According to r²SCAN, Ga incorporated on the Al sublattice (GaAl) (next to 8 Al and 6 Cr) in orthorhombic Al2Cr (Cmcm, No. 63) (1 out of 32) has an electronic DOS in a window of about ±0.4 eV centered on the Fermi energy of 0.318 states/eV per atom, a total spin magnetic moment of the cell of 0.058 μ_B and a highest spin magnetic moment among all atomic sites of 2.429 μ_B.
According to r²SCAN+rVV10, quadruple perovskite Cu3Cr4LaO12 (remark: doubtful) has an electronic DOS in a window of about ±0.4 eV centered on the Fermi energy of 0.330 states/eV per atom, a spin polarisation in the vicinity of the Fermi level of 65.34 % and a highest spin magnetic moment among all atomic sites of 2.017 μ_B. In the lab, it shows an ordered moment of 1.6 μB (for Cr, 5 K, neutron powder diffraction).
According to LDA, Hf2PdNi3Al2 (P3m1) (remark: doubtful: it includes the strain energy of another functional's geometry) has a ΔE_f of -0.7 eV per atom.
At the HISS level, a (11-20)-oriented hexagonal ScLuLa2O6 surface (P-6m2, No. 187) (7.5 Å thick film) shows a theoretical E_g^dir of 4.850 eV.
According to r²SCAN, a (10-11)-oriented Fe7Ta6 μ phase surface (4.1 Å thick film) has a surface energy σ of 3.0 J m-2.
At the r²SCAN+rVV10 level, the (100) surface of FeCoPtNi (I-4m2) (3.7 Å film) (remark: doubtful) shows a spin polarisation in the vicinity of the Fermi level of -74.19 %.
According to mBEEF, ZrTaSi (P-62m) has an electronic DOS in a window of about ±0.4 eV centered on the Fermi energy of 0.767 states/eV per atom.
At the GGA-PBEsol level, neutral Cu at an interstitial site (Cu_i) in cubic NaCs2AsBr6 (Fm-3m, No. 225) (simulation box of 30 atoms) shows a maximum host-atom displacement of 1.152 Å.
At the r²SCAN+rVV10 level, a (100)-oriented monoclinic Al5GaMn4 surface (C2/m, No. 12) (5.9 Å thick film) shows a theoretical electronic band gap of 0.0 eV.
At the rev-vdW-DF2 level, trigonal IrRuSrO6 (P312, No. 149) shows a highest spin magnetic moment among all atomic sites of 0.818 μ_B.
At the HSE level, Zr substituting for Lu (site 2 of 3) in Lu2Te3 (R-3) (1 in 12) shows a theoretical largest gap near E_F of 0.836 eV and a theoretical energy gap between occupied and unoccupied states of 0.000 eV.
At the HSE06+D3(BJ) level, monoclinic Sn3Zr2S3Se7 (Cm, No. 8) shows a theoretical largest gap near E_F of 0.637 eV and a theoretical energy gap between occupied and unoccupied states of 0.637 eV.